{"formula": "(111) CaF2-type CoSi2 surface", "case": "18.6 Å slab", "xc": "DFT-PBE", "E_vac − E_F [eV]": 5.10, "experiment": "CoSi2 (Fm-3m): work function = 4.55 eV (polycrystal)"}
{"formula": "NbWTe4", "sg": "#187", "case": "neutral Nb interstitial, supercell of 24 atoms", "xc": "rev-vdW-DF2", "greatest distance moved by any host atom [Å]": 1.114}
{"formula": "(001) Hf2NbN3 surface", "sg": "#63", "case": "6.7 Å slab", "xc": "DFT-PBEsol", "E_vac − E_F [eV]": 2.46}
{"formula": "β′-MoO3", "case": "vanadium at the Mo position (site 2 of 2), 1/8 substitution", "xc": "PBE+U", "remark": "doubtful: the moment doesn't fit the electron count, so bands are partly filled on this k-mesh", "total spin moment per cell [μB]": 0.552, "highest spin moment of any atom [μB]": 0.118}
{"formula": "PbSrNb2O6", "sg": "I-42m", "case": "(100) surface, 5.7 Å film", "xc": "DFT-PBE", "average nearest-neighbor distance [Å]": 2.029, "z_max − z_min of the slab's atomic positions [Å]": 5.864, "minimum distance between any two atoms [Å]": 1.844}
{"formula": "Ga2InAlO6", "sg": "Cm", "xc": "DFT-PBEsol", "average distance from Ga to its 4 nearest neighbors [Å]": 1.921}
{"formula": "Ti", "case": "(10-10) film, about 11 Å thick", "xc": "WC", "computed band gap [eV]": 0.00}
{"formula": "(110) Heusler MnNi2Sb surface", "case": "8.4 Å slab", "xc": "r2SCAN+rVV10", "density of states within about 0.2 eV of the Fermi energy [states/eV per atom]": 0.567, "spin polarisation of the electronic states near the Fermi level [%]": -22.14, "highest spin moment of any atom [μB]": 4.128}
{"formula": "InGaO3", "sg": "#148", "case": "neutral O interstitial, 40-atom supercell, referenced to the pure elements", "xc": "DFT-PBEsol", "formation energy [eV]": 2.07}
{"formula": "MgZnGe2O4", "sg": "#6", "xc": "DFT-PBEsol", "remark": "doubtful", "hole effective mass m_h* harmonically averaged over directions [m_e]": 4.800}
{"formula": "GeBiSbTe4", "sg": "#12", "case": "neutral Te on the Ge site (site 1 of 2), supercell of 42 atoms", "xc": "rVV10", "mean outward relaxation of the nearest neighbours around the defect [Å]": 0.113, "greatest distance moved by any host atom [Å]": 0.301}
{"formula": "(010) Ag3In2BiO6 surface", "sg": "#12", "case": "15.3 Å slab", "xc": "PET-OMAD-S (machine-learned potential)", "specific surface energy [J m-2]": 0.84}
{"formula": "rhombohedral Sb", "case": "neutral B in an interstitial position, 32-atom supercell, referenced to the pure elements", "xc": "DFT (r2SCAN)", "remark": "doubtful: it includes the strain energy of another functional's geometry", "formation energy [eV]": 2.87}
{"formula": "(11-20) PbCdS2 surface", "sg": "#166", "case": "8.0 Å slab", "xc": "DFT-PBEsol", "computed direct band gap [eV]": 1.660}
{"formula": "Pt2SSe3", "sg": "#10", "case": "isolated sheet, layer count 2", "xc": "rev-vdW-DF2", "electron affinity (EA) [eV]": 4.91}
{"formula": "In4P2AsSb", "sg": "#1", "case": "Te at the Sb position, 1/4 substitution", "xc": "RPBE", "computed E_LUMO − E_HOMO [eV]": 0.000}
{"formula": "Cu3In2AlO6", "sg": "#12", "xc": "DFT-PBEsol", "minimum distance between any two atoms [Å]": 1.805}
{"formula": "(110) TiAu4 surface", "sg": "#87", "case": "13.7 Å slab", "xc": "DFT (r2SCAN)", "average nearest-neighbor distance [Å]": 2.786, "z_max − z_min of the slab's atomic positions [Å]": 12.75, "minimum distance between any two atoms [Å]": 2.718}
{"formula": "LuOs2Si2", "sg": "I4/mmm", "case": "(100) surface, 8.2 Å film", "xc": "DFT-PBEsol", "specific surface energy [J m-2]": 2.68}
{"formula": "Bi3Se4", "sg": "R-3m", "case": "sheet, 2 layers", "xc": "DFT (LDA)", "remark": "doubtful", "cleavage energy [J m-2]": 0.39}
{"formula": "(100) Li2GeO3 surface", "sg": "#36", "case": "9.6 Å slab", "xc": "HSE06@PBE", "computed band gap [eV]": 5.57, "experiment": "bulk Li2GeO3 (Cmc21): optical gap = 6.0 eV"}
{"formula": "In2AlGa3N6", "sg": "#8", "xc": "PET-OMat-S+D3(BJ) (machine-learned potential)", "polycrystalline shear modulus in the Voigt-Reuss-Hill approximation [GPa]": 84.99, "aggregate Young's modulus Y (VRH) [GPa]": 216.4, "frequency of the highest optical mode at Γ in the computed cell [cm^-1]": 682.8, "InGa2N3–InAl2N3 mixing energy (Cm endmembers as reference) [meV atom⁻¹]": 0.065, "ν_H": 0.273, "Vickers hardness H_V from an empirical formula [GPa]": 12.83}
{"formula": "Sc3V3Tl2C2", "sg": "P-4m2", "case": "Au substituting for Tl (next to 8 Sc and 4 V), 12.5% Au", "xc": "DFT-PBE", "density of states within about 0.4 eV of the Fermi energy [states/eV per atom]": 0.621, "spin polarisation of the electronic states near the Fermi level [%]": 7.81, "total spin moment per cell [μB]": 12.31, "highest spin moment of any atom [μB]": 1.088}
{"formula": "(10-11) rhombohedral In2O3 surface", "case": "9.2 Å slab", "xc": "HSE06@PBE", "computed band gap [eV]": 2.19, "experiment": "bulk In2O3 (corundum (α), R-3c): optical gap = 3.7 eV"}